DFT results

According to DFT (r2SCAN), a (114) slab of NiAl2 (I4/mmm) (no spin) has an electron work function of 4.64 eV.
According to r²SCAN+D4, a (0001) slab of Zr5Ge2Te4 (R-3m) has an electron work function of 5.31 eV.
According to DFT (r2SCAN), a (10-10) slab of TiMoAs2 (P-3m1) has an electron work function of 4.54 eV.
At the DFT (r2SCAN) level, a (010) slab of Th2Cu2Sn (Cmmm) shows an electron work function of 4.24 eV.
At the r²SCAN+rVV10 level, a (001) slab of Zr2CuSb3 (P-4m2) shows an electron work function of 4.71 eV.
At the DFT (r2SCAN) level, a (130) slab of Ba7Al4Ge9 (Fmm2) shows an electron work function of 3.34 eV.
At the DFT (LDA) level, a (11-20) slab of Y3Pd2 (R-3) shows an electron work function of 3.15 eV.
According to DFT (r2SCAN), the (13-1) surface of Ni2Pd3 (C2/c) has an electron work function of 4.68 eV.
At the DFT (r2SCAN) level, a (10-1) slab of Pt6Si5 (P2_1/m) shows an electron work function of 4.84 eV.
According to r²SCAN+rVV10, a (0001) slab of vanadium(IV) telluride (P-3m1) has an electron work function of 5.21 eV. In experiments on VTe2 (P-3m1), the work function is 4.7 eV (film, 1 layer, (001) face, 300 K, synchrotron photoemission).
At the DFT (r2SCAN) level, a (112) slab of SrAgIn4 (Cmcm) shows an electron work function of 3.81 eV.
According to DFT (r2SCAN), the (11-20) surface of Ti5Ga3B (P63/mcm) has an electron work function of 4.50 eV.
According to DFT (r2SCAN), a (0001) slab of NiNb3S6 (P6_322) has an electron work function of 4.95 eV.
According to DFT-PBEsol, a (110) slab of La4Cu (I4/m) has an electron work function of 3.08 eV.
At the DFT (r2SCAN) level, a (151) slab of Sc2Ir3Al (Cmmm) shows an electron work function of 4.02 eV.
At the DFT (r2SCAN) level, a (301) slab of Rh4Pd5 (I4/mmm) shows an electron work function of 5.16 eV.
According to DFT (r2SCAN), a (010) slab of Y2Ni (Pnma) (no spin) has an electron work function of 3.07 eV.
At the DFT (r2SCAN) level, a (211) slab of Eu2RhH6 (Fm-3m) shows an electron work function of 2.51 eV.
At the DFT (r2SCAN) level, a (110) slab of half-Heusler MnNiSb (F-43m) shows an electron work function of 4.54 eV.
According to DFT (r2SCAN), the (112) surface of ScTaB4 (Immm) has an electron work function of 4.23 eV.
According to DFT (r2SCAN), the (001) surface of Fe5SiB2 (I4/mcm) has an electron work function of 4.69 eV.
At the DFT (r2SCAN) level, a (101) slab of Sr4Cd3Tl (I4/mmm) shows an electron work function of 2.71 eV.
At the DFT (r2SCAN) level, a (310) slab of Ta8Mn (I4/mmm) (no spin) shows an electron work function of 3.98 eV.
At the DFT (r2SCAN) level, a (111) slab of Th2Hg3Sn3 (Pmmm) shows an electron work function of 3.80 eV.
At the DFT (r2SCAN) level, the (213) surface of RuIr3 (I4/mmm) shows an electron work function of 5.00 eV.
According to DFT (r2SCAN), a (100) slab of Mg3Ag2Ga9 (Immm) has an electron work function of 4.29 eV.
According to r²SCAN+rVV10, the (001) surface of KBa4O5 (I4/m) has an electron work function of 3.53 eV.
According to DFT (r2SCAN), a (011) slab of orthorhombic nickel monosilicide (Pnma) (no spin) has an electron work function of 4.79 eV. Measurements on NiSi (Pnma) find a work function of 4.84 eV.
According to DFT (r2SCAN), the (010) surface of AgSn4 (Ccce) has an electron work function of 4.21 eV.
At the DFT (r2SCAN) level, a (116) slab of Ti4WIr3 (I4/mmm) shows an electron work function of 4.25 eV.
According to DFT (r2SCAN), a (110) slab of HfAu2 (I4/mmm) has an electron work function of 4.50 eV.
According to DFT (r2SCAN), a (105) slab of Sc2ZrN3 (Immm) has an electron work function of 1.85 eV.